In the lab, CaSO4 (anhydrite, Cmcm) shows a static permittivity of 6.3. At the RPBE level, anhydrous calcium sulfate (space group F-43m) shows a static permittivity of 3.6.
Experiment gives LiI (Fm-3m) a static permittivity of 16.904 (300 K). At the PBE level, NaCl-type lithium iodide shows a static permittivity of 20.4.
At the PBE level, SnSiO4 (space group Cmmm) (uniaxially strained by +1% along [100]) shows a static permittivity of 13.7.
According to PBE, MgInAlO4 (space group R3m) (pressurized to 3 GPa) has a static permittivity of 8.9.
Experimentally, unstrained Na2MoO4 (α, Fd-3m) has a static permittivity of 4.1 (ceramic, at 13.394 GHz, sintered at 660 °C). According to PBEsol, disodium molybdate (space group Fd-3m) (biaxially strained by +1% in the (001) plane) has a static permittivity of 6.7.
According to PBEsol, Cd2SSe (space group R3m) (remark: doubtful) has a static permittivity of 11.0.
According to PBE+D3(BJ), SiSe2 (space group Ibam) (+1.5% biaxial strain in the (100) plane, other dimensions held) has a static permittivity of 6.7.
Measurements on ZnTe (F-43m) find a static permittivity of 10.3 (zincblende). At the PBE level, cubic zinc telluride (remark: doubtful) shows a static permittivity of 12.1.
As measured, AlN (F-43m) has a static permittivity of 8.07 (film, from the ellipsometric dielectric function). At the PBE level, AlN (space group F-43m) (at 3 GPa) shows a static permittivity of 8.4.
When HfSiO4 (amorphous) is measured, the static permittivity is 15. According to PBEsol, HfSiO4 (space group F-43m) has a static permittivity of 3.8.
According to PBEsol, alpha-trilithium antimonide has a static permittivity of 12.3.
Measurements on unstrained TeO2 (paratellurite, P41212) find a static permittivity of 23.44 (single crystal, 300 K). According to PBE, alpha-tellurium(IV) oxide (biaxially strained by -0.8% in the (001) plane) has a static permittivity of 23.9.
At the PBEsol level, Sc2InAlN4 (space group Pmmm) (pressurized to 5 GPa) (remark: doubtful) shows a static permittivity of 74.6.
According to PBEsol, BC2N (space group P2221) (uniaxially strained by +2% along [001]) has a static permittivity of 6.8.
According to PBEsol, zircon-type scandium(III) phosphate (space group I41/amd) (uniaxially strained by -1.5% along [110]) has a static permittivity of 11.4.
At the PBEsol level, Rb3BrI2 (space group P4/mmm) shows a static permittivity of 8.4.